Within r²SCAN+U, Ruddlesden-Popper K$_{3}$Ni$_{2}$F$_{7}$ is found to have a closest Ni–F contact distance of 1.99 Å and a closest K–F contact distance of 2.62 Å.
Within DFT-r2SCAN, monoclinic LuTiO$_{3}$Cl [C2/m] (600 K) is found to have a lattice thermal conductivity of 2.2 W/(m K), a κ$_{lat}$ without phonon-isotope scattering of 2.2 W/(m K), a lattice thermal conductivity at a grain size of 100 nm of 1.9 W/(m K), a phonon thermal diffusivity D$_{ph}$ of 0.80 mm²/s, a C$_{V}$ per unit volume of 2.69 MJ/(m³ K) and an anharmonic phonon line width in % of frequency (heat-capacity-weighted average) of 6.1.
Within r²SCAN+SOC, hole-type charge carriers in orthorhombic Mg$_{2}$SiO$_{4}$ [Cmc2$_{1}$] is found to have a thermopower S with 1e+18 carriers/cm³ at 300 K of 721 uV/K, a thermopower S with 1e+19 carriers/cm³ at 300 K of 523 uV/K, a thermopower S with 1e+20 carriers/cm³ at 300 K of 327 uV/K and a thermopower S with 1e+21 carriers/cm³ at 300 K of 145 uV/K.
Within DFT-r2SCAN, tetragonal SrCa$_{2}$SbN [P4/mmm] is found to have an electron–LO-phonon coupling constant α$_{e}$ of 0.826, a conduction-band polaron binding energy of 29 meV, a polaron effective mass m*$_{p}$ (electron) of 0.27 m₀, a Fröhlich electron-phonon coupling parameter for holes of 0.836, a hole-polaron binding energy E$_{b}$ of 30 meV and a polaron effective mass m$_{p}$* (holes) of 0.29 m₀.
orthorhombic Y$_{2}$ScRuGa$_{3}$Ge$_{2}$ [Amm2] was studied in DFT-r2SCAN, where its λ$_{e}$-ph equals 0.23, its percentage of the electron-phonon coupling constant λ from the three lowest branches equals 17 %, its superconducting transition temperature equals 0.00 K, its superconducting critical temperature T$_{c}$ (anisotropic calculation) equals 0.00 K, its phonon-enhanced Sommerfeld coefficient equals 6.4 mJ/(K² mol of formula units) and its density of states at the Fermi level for both spins equals 0.25 per eV per atom.
Within r²SCAN+rVV10, orthorhombic CsGdHgSe$_{3}$ [Cmcm] (300 K) is found to have a heat-carrier mean free path (median) of 12 nm, a thermal-conductivity-weighted median phonon group velocity of 1.4 km s⁻¹ and a median relaxation time of heat-carrying phonons of 10 ps.
Within r²SCAN+SOC, holes in Cu2GaAlTe4 [I-42m] (remark: The undoped crystal's own electrons and holes change the coefficient by 10 μV/K or more up to 10¹⁸ per cm³ at 600 K and up to 10¹⁹ at 900 K, and the second set's often at heavier doping and lower temperature too. Those values, of which some even have their sign reversed, hang on the gap, and on giving electrons and holes the same relaxation time. r2SCAN usually makes a gap too narrow. HSE06 gives these bands a gap of 0.88 eV) is found to have a maximum S²σ/τ at 300 K of 5.5 ×10¹⁰ W/(m K² s), a maximum S²σ/τ at 600 K of 22 ×10¹⁰ W/(m K² s) and a maximum S²σ/τ at 900 K of 45 ×10¹⁰ W/(m K² s).
Within PBEsol+U, Mg3NiO4 [Pm-3m] is found to have a maximum polar LO phonon wavenumber of 655 cm-1.
Within DFT-r2SCAN, cubic GdNiSb is found to have a √⟨u²⟩ per Cartesian component for Gd at 298 K of 0.071 Å, a √⟨u²⟩ per Cartesian component for Ni at 298 K of 0.087 Å and a √⟨u²⟩ per Cartesian component for Sb at 298 K of 0.071 Å.
Ca2BiCrO6 [Cmc21] was studied in r²SCAN+U, where its maximum phonon wavenumber equals 875 cm-1, its highest longitudinal-optic mode frequency at the Brillouin zone centre equals 875 cm-1, its mean phonon frequency equals 331 cm-1, its equivalent Debye temperature for the first phonon frequency moment equals 635 K, its width of the largest phonon bandgap equals 150 cm-1 and its phonon zero-point energy E$_{ZP}$ equals 61.6 meV/atom.
Within DFT-r2SCAN, Rb2KScF6 [I4/m] (remark: without LO-TO splitting) is found to have an ω$_{max}$(Γ) of 507 cm-1. Measurements on it find a highest zone-centre phonon of 506 cm⁻¹ (Raman scattering).
monoclinic Se$_{2}$S [C2] was studied in r²SCAN and r²SCAN+rVV10, where its total (electronic + ionic) dielectric constant equals 8.9.